Computed values

formula & space group & case & theory & remark & result & observed \\
\hline
ZnIn$_2$Te$_4$ & #82 & - & r2SCANh & - & calculated VBM–CBM gap 1.85 eV & band gap = 1.4 eV (roughly, a direct gap, at an unstated temperature, by optical absorption) \\
BaV$_2$O$_6$·H$_2$O & #19 & r2SCAN-optimized structure & PBE0 & - & calculated VBM–CBM gap 5.51 eV & - \\
La$_5$Ge$_3$ & #193 & - & B3LYP & - & spin moment per La atom 0.00 μ_B & - \\
LiGaSe$_2$ & #33 & - & HSE06+D3 & - & lattice parameter along the a axis 6.766 Å; b lattice parameter 8.085 Å; unit-cell edge length c 6.478 Å & a = 6.832, b = 8.237, c = 6.535 Å (diffraction, on the paper's own axes) \\
D023 HfAl3 & I4/mmm & - & r2SCAN+D4 & - & formation energy from the elements -0.44 eV atom⁻¹ & formation enthalpy = -148 kJ/mol, or -0.384 eV per atom (give or take 0.021, at 300 K, by direct drop calorimetry) \\
BaCoF4 & Cmc21 & - & revPBE+D3 & - & V/N 15.6 Å³/atom & volume = 15.02 Å³/atom (diffraction) \\
K$_2$EuGeSe$_5$ & #14 & - & vdW-DF-cx & - & spin moment per Eu atom 6.71 μ_B & - \\
FeSi-type OsSi & P213 & - & rev-vdW-DF2 & - & V/N 13.7 Å³/atom & volume = 13.22 Å³/atom (diffraction) \\
AlCl3 & C2/m & - & revPBE & it relaxed far from the starting structure & lattice parameter along the a axis 6.109 Å; b lattice parameter 10.581 Å; unit-cell edge length c 8.192 Å; ∠(a, c) 103.51 ° & a = 5.914, b = 10.234, c = 6.148 Å (diffraction structure refinement, on the paper's own axes) \\
rhombohedral BiFeO3 & R3c & - & BEEF-vdW & - & bulk modulus 88 GPa & bulk modulus = 100 GPa (powder, synchrotron XRD in a diamond anvil cell at room temperature) \\
α-Bi & - & - & r2SCAN0 & - & isotropic shear modulus 15.9 GPa; isotropic Young's modulus 40.0 GPa; isotropic Poisson's ratio 0.259; stiffness matrix element C11 79.7 GPa; stiffness matrix element C12 23.7 GPa; stiffness matrix element C13 19.2 GPa & shear modulus = 12 GPa, Young's modulus = 32 GPa (in tension), Poisson's ratio = 0.33 (293 K, isotropic solid), C11 = 63.7 GPa (trigonal, single crystal, 298 K, adiabatic), C12 = 24.7 GPa (301 K), C13 = 24.7 GPa (single crystal, ultrasonic pulse echo) \\
chalcopyrite CuAlS$_2$ & #122 & - & r2SCAN & - & stiffness matrix element C66 52.7 GPa & - \\